DFT results

DFT (r2SCAN) predicts that Ir₄Sn₃Pb₅ in P-43m has a volume of 23.3 Å³ per atom. PET-OMat-S (machine-learned potential) predicts that BaPb₂F₆ in Immm (10 GPa) has a volume of 16.7 Å³ per atom. PET-OMat-S (machine-learned potential) predicts that B₂NP in P-4m2 (+0.8% equibiaxial strain in (001)) has a volume of 8.9 Å³ per atom. DFT (r2SCAN) gives KNaMgZnP₂ in Pmm2 a volume of 22.1 Å³ per atom. PET-OMAD-S (machine-learned potential) gives ScBS₃ in C2/m a volume of 15.9 Å³ per atom. hybrid DFT (HSE06) gives MoCo3Si4 in R3 a volume of 11.7 Å³ per atom. DFT (LDA) gives IBrCl₂ in P-1 a volume of 28.4 Å³ per atom. PET-OMAD-S (machine-learned potential) gives TaWNbRu in F-43m a volume of 15.9 Å³ per atom. DFT-PBEsol gives LaInOSe₂ in Aem2 a volume of 22.4 Å³ per atom. DFT (r2SCAN) predicts that LiAlS2 in R-3m has a volume of 19.5 Å³ per atom. DFT (r2SCAN) gives KZnP in P63/mmc a volume of 24.2 Å³ per atom. In the lab, it shows a volume of 24.48 Å³/atom (diffraction). PET-OMAD-S (machine-learned potential) gives ruthenium monosilicide in R-3m a volume of 12.3 Å³ per atom. PET-OMAD-S (machine-learned potential) predicts that eta-AuSn₄ in Ccce has a volume of 24.8 Å³ per atom. Experimentally, AuSn4 (Aea2) has a volume of 24.84 Å³/atom (diffraction). hybrid DFT (HSE06) gives TaAgCo₄ in F-43m (remark: doubtful) a volume of 13.6 Å³ per atom. DFT (LDA) predicts that Hf₃BN₂ in Immm has a volume of 11.8 Å³ per atom. MACE-MPA-0 (machine-learned potential) gives MnSnF₆ in P-1 (remark: not the ground state) a volume of 16.6 Å³ per atom. In the lab, MnSnF6 (R-3) shows a volume of 14.93 Å³/atom (diffraction).